BLYP gives Ga-I a calculated bandgap energy of 0.00 eV. As measured, Ga (Cmce) has a band gap of 0 eV (a metal, no gap).
PBEsol gives the LaNaTe2(10-10) surface (space group R-3m) (film 4.0 angstroms in thickness) a calculated bandgap energy of 0.60 eV.
PBE0@PBE predicts that the O5Ta2(010) surface (space group Cmmm) (film 6.6 angstroms in thickness) has a calculated bandgap energy of 4.40 eV. In experiments on bulk O5Ta2 (phase not stated), the band gap is 4.2 eV (300 K).
PBE+D2 predicts that a sheet of SeTeZr (space group P-3m1) (2L) has a calculated bandgap energy of 0.00 eV.
PBE0+D3(BJ)-ATM gives InGa2ScO6 (space group Cm) a calculated bandgap energy of 4.83 eV.
HSE06@PBE gives the ordered Ge0.5Si0.5O2(110) surface (space group I41md) (film 4.3 angstroms in thickness) a calculated bandgap energy of 4.89 eV.
HSE06@PBE predicts that InGa3P2As2 (space group Cm) has a calculated bandgap energy of 1.51 eV.
PBEsol gives Ta2MoCo9 (space group R-3m) a calculated bandgap energy of 0.00 eV.
rev-vdW-DF2 predicts that the (11-20) surface of InAlBi2 (space group R-3m) (6.4 Å film) has a calculated bandgap energy of 0.00 eV.
HSE06@PBE gives the ordered Sn0.5Ge0.5Se0.5Te0.5(11-20) surface (space group R3m) (film 4.2 angstroms in thickness) a calculated bandgap energy of 1.23 eV.
PBEsol predicts that the ordered Ta0.5Nb1.5VC3(100) surface (space group C2/m) (film 4.6 angstroms in thickness) has a calculated bandgap energy of 0.00 eV.
PBE gives Ag2O3 (space group Fdd2) a calculated bandgap energy of 0.39 eV.
HSEsol predicts that Al2GaO6Sc (space group Pm) has a calculated bandgap energy of 5.14 eV.
HSEsol gives the (100) surface of stishovite (SiO2) (space group P42/mnm) (4.2 Å film) a calculated bandgap energy of 6.53 eV. Measurements on bulk SiO2 (P42/mnm) find an optical gap of 8.75 eV (single crystal, 290 K, optical absorption threshold).
HSE06 predicts that Al2As3Ga (space group I-4m2) has a calculated bandgap energy of 2.09 eV.
PBE predicts that the (010) surface of Ru2NiAl3 (space group Cmmm) (12.3 Å film) has a calculated bandgap energy of 0.00 eV.
AM05 predicts that ordered In0.8Ga0.2P0.2As0.8 (space group I-4m2) has a calculated bandgap energy of 0.00 eV.
vdW-DF predicts that clinopyroxene MgGeO3 (space group C2/c) has a calculated bandgap energy of 2.49 eV. As measured, MgGeO3 (Pbca) has an optical gap of 5.68 eV (polycrystal, 295 K, diffuse reflectance).
HSE06@PBE predicts that the BiO6SbSr(11-20) surface (space group P312) (film 5.4 angstroms in thickness) has a calculated bandgap energy of 2.97 eV.
GLLB-SC predicts that Bi2S3 (space group R-3m) has a calculated bandgap energy of 1.61 eV. In the lab, Bi2S3 (orthorhombic, Pnma) shows a band gap of 1.3 eV.
MS2 predicts that a sheet of BiSbSeTe2 (space group P2/m) (1L) has a calculated bandgap energy of 0.79 eV.
r2SCAN gives the SeSn3Te2(10-10) surface (space group P-3m1) (film 15.1 angstroms in thickness) a calculated bandgap energy of 0.22 eV.
PBEsol gives a (100) film of TaW (about 10 Å thick, with Mo for the outermost Ta) a calculated bandgap energy of 0.00 eV.
PW91 gives S4SnZr (space group P2/m) a calculated bandgap energy of 0.00 eV.
HSE06 predicts that the ordered Si0.5Ge0.5(010) surface (space group Imm2) (12.9 Å layer with hydrogen surface passivation) has a calculated bandgap energy of 1.11 eV. As measured, Si0.5Ge0.5 (alloy, amorphous) has an optical gap of 1.45 eV (film, hydrogenated a-Si,Ge:H, about 50 at.% Ge, glow discharge, Tauc plot).
HSE06 gives a sheet of ordered InSe0.5S0.5 (space group P-3m1) (1L) a calculated bandgap energy of 2.56 eV.
HSE06@PBE predicts that SiGe3S8 (space group C2) has a calculated bandgap energy of 2.58 eV.
LDA (VWN) predicts that Te4TiV (space group P2/m) has a calculated bandgap energy of 0.00 eV.
PBEsol predicts that the MnSe(001) surface (space group Fm-3m) (film 7.9 angstroms in thickness) (remark: not the ground state) has a calculated bandgap energy of 0.00 eV. Experiment gives bulk MnSe (NaCl type, Fm-3m) a band gap of 2.5 eV.
r2SCAN predicts that AlGa2Sb3 (space group P3m1) has a calculated bandgap energy of 0.61 eV.
PBEsol predicts that a (110) film of InAs (about 13 Å thick, with N for the outermost As) has a calculated bandgap energy of 0.00 eV.
HSE06@PBE gives LaLuO3 (space group P3m1) a calculated bandgap energy of 6.05 eV. When LaLuO3 (perovskite, Pnma) is measured, the optical gap is 5.6 eV.